Calculated properties

Crystal, Symmetry, Theory, Incompressibility [GPa], experiment
rock-salt EuTe, -, r2SCAN+rVV10, 38, bulk modulus 40 GPa (high-pressure compression)
CrIrO4, #65, r2SCAN+U, 246, -
Tm2Cu2Pb, #127, DFT (r2SCAN), 82, -
ThCr2Si2-type SrCo2Si2, #139, DFT (PBEsol), 90, -
CuAgAu2, #123, DFT (LDA), 178, -
ZrTaN3, #62, DFT (r2SCAN), 284, -
KNaZnAs2O7, P21/c, DFT (r2SCAN), 33, -
MgB4, #62, r2SCAN+rVV10, 165, -
Hf2B3, #63, r2SCAN+rVV10, 234, -
ScTe, #225, DFT (r2SCAN), 68, -
AuScW2O8, P2/c, DFT (r2SCAN), 149, -
CaYO2(O2), #8, r2SCAN+rVV10, 91, -
LiNi2P2, #139, DFT (r2SCAN), 132, -
Ta3Ge, P42/n, DFT (LDA), 224, -
W3Cr, #225, DFT (r2SCAN), 295, -
La2ZrO5, #62, r2SCAN+rVV10, 122, -
V2Te2O9, Fdd2, r2SCAN+rVV10, 47, -
Cd(C4H3O2N2)Cl·H2O, #14, r2SCAN+rVV10, 23, -
Zr2Cd3In3, Pmmm, DFT (r2SCAN), 89, -
LuAl3C3, #194, DFT (r2SCAN), 173, -
La2GeS5, P21/c, DFT (r2SCAN), 59, -
LaGaO3, Pm-3m, DFT (r2SCAN), 200, LaGaO3 (Pnma): bulk modulus 165 GPa (second-order Birch-Murnaghan fit to published V-P data)
Ba2InO3F, #129, r2SCAN+rVV10, 95, -
La2Pd4Al3, #64, r2SCAN+rVV10, 105, -
NaSi2N3, #36, r2SCAN+rVV10, 202, -
Cr2GaC, #194, DFT (r2SCAN), 145, "bulk modulus 188 GPa (powder, synchrotron XRD in a diamond anvil cell to 50 GPa)"
ZrB12, #225, DFT (PBEsol), 241, bulk modulus 234 GPa (from elastic constants measured at low temperature)
SmCu2Ga2, #139, DFT (r2SCAN), 101, -
TiCoGe, #189, DFT (r2SCAN), 168, -
Tl2Hf5N3, #166, DFT (r2SCAN), 170, -
V3C2, #63, DFT (r2SCAN), 288, -
ordered PdTe1.6Se0.4, #8, r2SCAN+rVV10, 64, -